Simulation summary

Ta2Rh (I4/mcm) / PET-OMAD-S (machine-learned potential) (remark: without LO-TO splitting) / highest optical phonon frequency at Γ 308 cm⁻¹
trigonal BaCa2MgSi2O8 (P-3, No. 147), substitutional sodium on the calcium site, 1 out of 6 / DFT-r2SCAN / total spin magnetic moment of the cell 1 μ_B / maximum site-projected spin moment 0.193 μ_B
cubic SrReF6 (Fm-3m, No. 225) / SevenNet-0+D3(BJ) (machine-learned potential) / V/N 20.9 Å^3/atom
(110) tetragonal CoNi4 surface (I4/m, No. 87), 3.9 Å thin film / r2SCAN+SOC / work function 4.26 eV
Pd2AuIn2 (P4/mbm), (100) surface, 3.7 Å film / DFT-PBEsol / density of states within about 0.2 eV of the Fermi energy 0.699 states/eV per atom
ZrTaCo2Ni2 (Imm2) / BEEF-vdW / V/N 13.4 Å^3/atom
(001) orthorhombic Y2HfO5 surface (Cmcm, No. 63), 10.8 Å thin film / DFT-r2SCAN / EA 1.04 eV
(11-20) rhombohedral LiN3 surface (R-3m, No. 166), 8.1 Å thin film / DFT-HSE06 / ionisation energy 6.66 eV
cubic ZrMnZn4 (F-43m, No. 216), neutral oxygen in an interstitial position, 24 atoms per supercell / DFT-PBEsol / density of states within about 0.4 eV of the Fermi energy 0.460 states/eV per atom / spin polarization near the Fermi level -37.79 % / total spin magnetic moment of the cell 4.863 μ_B / maximum site-projected spin moment 2.231 μ_B
rhombohedral SrZn2In (R3m, No. 160), neutral vacant zinc site (6-fold site), 32 atoms per supercell / DFT-r2SCAN / mean outward NN displacement Δr around the defect -0.052 Å / largest atomic shift in the host crystal 0.286 Å
monoclinic GeBiTe3 (P21/m, No. 11), atomically thin sheet, 1 monolayer / DFT-r2SCAN (remark: doubtful: it includes the strain energy of another functional's geometry) / formation energy from the elements -0.07 eV/atom
(100) tetragonal SrIr2SnSb surface (P4/nmm, No. 129), 4.4 Å thin film / DFT-HSE06 / density of states within about 0.2 eV of the Fermi energy 0.493 states/eV per atom
hexagonal BaPtCu (P-6m2, No. 187) / HSE12 / density of states within about 0.4 eV of the Fermi energy 0.272 states/eV per atom
tetragonal ScAsTe (P4/nmm, No. 129), neutral arsenic-on-scandium antisite, relative to the pure elements, supercell of 24 atoms / DFT-PBEsol (remark: doubtful) / E_f 4.19 eV
rhombohedral Fe2Ni5 (R-3m, No. 166), substitutional gold on the nickel site (next to 12 Ni), 5% Au-doped / DFT-PBEsol / density of states within about 0.4 eV of the Fermi energy 1.247 states/eV per atom / spin polarization near the Fermi level -45.05 % / total spin magnetic moment of the cell 31.37 μ_B / maximum site-projected spin moment 2.493 μ_B
Ba2Au5Ga (I4mm), (100) surface, 13.0 Å film / HSE12 (remark: doubtful: it includes the strain energy of another functional's geometry) / specific surface energy 0.65 J/m2
(001) orthorhombic Ti6AuGa5 surface (Immm, No. 71), 17.7 Å thin film / r2SCAN+SOC (remark: doubtful: it includes the strain energy of another functional's geometry) / specific surface energy 1.64 J/m2
(11-20) hexagonal Pd2AsTe surface (P-6m2, No. 187), 6.0 Å thin film / optB86b-vdW / density of states within about 0.2 eV of the Fermi energy 0.517 states/eV per atom
tetragonal BeZnCuGaS4 (I-4, No. 82) / TASK (remark: doubtful) / effective mass of electrons 0.96 m0
hexagonal La5Pb3Se (P63/mcm, No. 193), neutral selenium self-interstitial, 36 atoms per supercell / rev-vdW-DF2 / density of states within about 0.4 eV of the Fermi energy 0.672 states/eV per atom
(10-11) D024 ZrPd3 surface, 9.7 Å thin film / EAM (force field) / specific surface energy 1.93 J/m2
(100) orthorhombic Ca2SnO4 surface (Pbam, No. 55), 14.3 Å thin film / DFT-HSE06 / theoretical minimum vertical band gap 3.125 eV [expt.: bulk Ca2SnO4 (Pbam): band gap = 5.05 eV]
tetragonal Bi2OS2 (P4/nmm, No. 129), substitutional carbon on the sulfur site (4-fold site), 25% C-doped / DSH (remark: doubtful: the moment doesn't fit the electron count, so bands are partly filled on this k-mesh) / theoretical energy separation between the highest filled and lowest empty states 0.000 eV / total spin magnetic moment of the cell 1.75 μ_B / maximum site-projected spin moment 1.167 μ_B
dolomite-type CaB2SnO6 / HISS / V/N 10.9 Å^3/atom [expt.: volume = 10.96 Å³/atom (diffraction)]